When zinc-blende ZnS [F-43m] is calculated with GGA-PBEsol, the G_Hill is 34.58 GPa, the E_VRH is 90.43 GPa, the C11 is 106.5 GPa, the C12 is 64.21 GPa and the C44 is 48.11 GPa. Experiment gives it a shear modulus of 31.5 GPa (sphalerite, 298 K, isotropic average), a Young's modulus of 73.8 GPa (multispectral grade, hot isostatically pressed), a C11 of 102 GPa (sphalerite, single crystal, 298 K), a C12 of 64.4 GPa (zincblende) and a C44 of 46.13 GPa (sphalerite, 298 K).
When wurtzite HgTe (cell parameters taken from CdTe) is calculated with SevenNet-l3i5 (machine-learned potential), the G_Hill is 10.88 GPa, the E_VRH is 29.67 GPa, the C11 is 49.76 GPa, the C12 is 31.75 GPa, the C13 is 24.63 GPa and the C33 is 64.17 GPa. Measurements on unstrained HgTe (F-43m) find a shear modulus of 14.7 GPa and a Young's modulus of 39.4 GPa (290 K, Hill average from single-crystal stiffnesses).
When In3ScO6 [R3] is calculated with MACE-MPA-0 (machine-learned potential), the G_Hill is 64.80 GPa, the E_VRH is 170.8 GPa, the C11 is 265.6 GPa, the C12 is 134.2 GPa, the C13 is 103.5 GPa and the C33 is 210.2 GPa.
We ran PET-OMAD-S+D3(BJ) (machine-learned potential) on Sb2SeTe2 [R3m] and found that its G_Hill is 25.00 GPa, its E_VRH is 64.39 GPa, its C11 is 84.71 GPa, its C12 is 28.12 GPa, its C13 is 42.69 GPa and its C33 is 60.24 GPa.
We ran GFN1-xTB (tight binding) on 3R-WSe2 (remark: doubtful: it relaxed to a cell whose proportions differ from the given one's by over 8%) and found that its G_Hill is 39.50 GPa, its E_VRH is 95.31 GPa, its C11 is 183.6 GPa, its C12 is 25.09 GPa and its C13 is 13.95 GPa. When WSe2 (P63/mmc) is measured, the Young's modulus is 258.6 GPa (monolayer).
We ran MACE-MPA-0 (machine-learned potential) on L12 Ni3Fe and found that its G_Hill is 103.2 GPa, its E_VRH is 266.5 GPa, its C11 is 307.8 GPa, its C12 is 164.3 GPa, its C44 is 131.7 GPa and its Poisson's ratio from the Hill-averaged bulk and shear moduli is 0.291. Experiment gives it a C11 of 246 GPa (298 K), a C12 of 153.8 GPa (rectangular parallelepiped resonance) and a C44 of 124 GPa (298 K).
We ran PET-OMAD-S (machine-learned potential) on wurtzite InP [P63mc] and found that its G_Hill is 29.91 GPa, its E_VRH is 77.56 GPa, its C11 is 106.1 GPa, its C12 is 48.19 GPa, its C13 is 36.11 GPa and its C33 is 119.3 GPa. In the lab, InP (F-43m) shows a shear modulus of 34.3 GPa (isotropic average of measured elastic constants). In the lab, InP (zincblende, F-43m) shows a Young's modulus of 92 GPa (single crystal, 300 K, any direction within (111) plane, derived from measured elastic constants, ultrasound velocity).
We ran GGA-PBE on tetragonal LLTO (LiLaTi2O6) and found that its G_Hill is 84.89 GPa, its E_VRH is 219.9 GPa, its C11 is 321.4 GPa, its C12 is 86.99 GPa and its C13 is 122.2 GPa.
We ran MACE-MPA-0 (machine-learned potential) on InAuPdSn [P3m1] and found that its G_Hill is 18.85 GPa, its E_VRH is 52.34 GPa, its C11 is 89.93 GPa, its C12 is 74.31 GPa, its C13 is 57.50 GPa and its C33 is 152.0 GPa.
We ran GGA-PBEsol on the yttrium gallium nitride YGaN2 [P4/mmm] and found that its G_Hill is 107.4 GPa, its E_VRH is 266.1 GPa, its C11 is 330.2 GPa, its C12 is 72.40 GPa, its C13 is 105.1 GPa and its C33 is 303.5 GPa.
We ran MACE-MPA-0 (machine-learned potential) on Li4Au2PbSn [R3m] and found that its G_Hill is 19.50 GPa, its E_VRH is 51.91 GPa, its C11 is 95.07 GPa, its C12 is 35.78 GPa, its C13 is 26.58 GPa and its C33 is 92.94 GPa.
We ran PET-OMAD-S (machine-learned potential) on pyrite-type ZnSe2 and found that its G_Hill is 30.73 GPa, its E_VRH is 79.25 GPa, its C11 is 93.03 GPa, its C12 is 47.62 GPa and its C44 is 37.63 GPa.
When the hafnium zirconium tungsten nitride Hf3Zr3WN7 [I4mm] is calculated with PET-OMAD-S (machine-learned potential), the G_Hill is 127.2 GPa, the E_VRH is 328.2 GPa, the C11 is 429.1 GPa, the C12 is 242.4 GPa, the C13 is 112.2 GPa and the C33 is 554.4 GPa.
When the Y-Ga compound YGa3 [Pm-3m] is calculated with PET-OMat-S (machine-learned potential), the G_Hill is 32.18 GPa, the E_VRH is 81.99 GPa, the C11 is 105.5 GPa, the C12 is 37.94 GPa, the C44 is 31.15 GPa and the Poisson's ratio from the Hill-averaged bulk and shear moduli is 0.274.
We ran GGA-PBEsol on Ge4SeS3 [Pm-3m] and found that its G_Hill is 53.08 GPa, its E_VRH is 127.6 GPa, its C11 is 199.2 GPa, its C12 is 7.60 GPa, its C44 is 34.96 GPa and its Poisson's ratio from the Hill-averaged bulk and shear moduli is 0.202.
When ZrSiC2 [P63mc] is calculated with PET-MAD-S 1.6 (machine-learned potential), the G_Hill is 70.85 GPa, the E_VRH is 185.0 GPa, the C11 is 263.9 GPa, the C12 is 87.25 GPa, the C13 is 113.8 GPa and the C33 is 269.8 GPa.
We ran EAM (force field) on the Co-Pt compound CoPt [Pmma] and found that its G_Hill is 51.90 GPa, its E_VRH is 144.6 GPa, its Poisson's ratio from the Hill-averaged bulk and shear moduli is 0.393, its longitudinal wave velocity of the polycrystalline aggregate is 4.210 km s⁻¹, its polycrystalline transverse sound velocity is 1.769 km s⁻¹ and its Debye temperature derived from elastic moduli is 255.2 K. When CoPt (phase not stated) is measured, the Young's modulus is 196.13 GPa (tempered after quenching, partly ordered).
When the lithium zinc manganese oxide Li2ZnMnO4 [P-6m2] is calculated with PET-OMat-S (machine-learned potential), the G_Hill is 36.32 GPa, the E_VRH is 97.34 GPa, the C11 is 140.7 GPa, the C12 is 101.9 GPa, the C13 is 64.62 GPa and the C33 is 169.1 GPa.
We ran PET-OMAD-S (machine-learned potential) on CsGeI3 [Pm-3m] (on the lattice of CsSnI3) and found that its G_Hill is 6.33 GPa, its E_VRH is 15.22 GPa, its C11 is 22.73 GPa, its C12 is 1.45 GPa and its C44 is 4.41 GPa.
We ran GGA-PBEsol on Ge7C [P-43m] and found that its G_Hill is 48.33 GPa, its E_VRH is 119.3 GPa, its C11 is 122.1 GPa, its C12 is 51.39 GPa and its C44 is 59.58 GPa.
When the tantalum tin carbide TaSnC2 [P-4m2] is calculated with MACE-MPA-0 (machine-learned potential), the G_Hill is 35.55 GPa, the E_VRH is 96.61 GPa, the C11 is 189.0 GPa, the C12 is 75.78 GPa, the C13 is 92.54 GPa and the C33 is 136.1 GPa.
We ran PET-OMat-S (machine-learned potential) on L12 NbCo3 [Pm-3m] and found that its G_Hill is 109.0 GPa, its E_VRH is 276.7 GPa, its C11 is 291.5 GPa, its C12 is 153.8 GPa and its C44 is 148.4 GPa.
When Cd4Zn2S3Se3 [P3m1] is calculated with PET-OMAD-S+D3(BJ) (machine-learned potential), the G_Hill is 18.35 GPa, the E_VRH is 50.17 GPa, the C11 is 84.98 GPa, the C12 is 51.69 GPa, the C13 is 45.73 GPa and the C33 is 112.6 GPa.
We ran MACE-MPA-0 (machine-learned potential) on the scandium indium gallium selenide Sc2InGaSe6 [P-6m2] and found that its G_Hill is 12.87 GPa, its E_VRH is 35.81 GPa, its C11 is 73.97 GPa, its C12 is 61.83 GPa, its C13 is 40.24 GPa and its C33 is 69.58 GPa.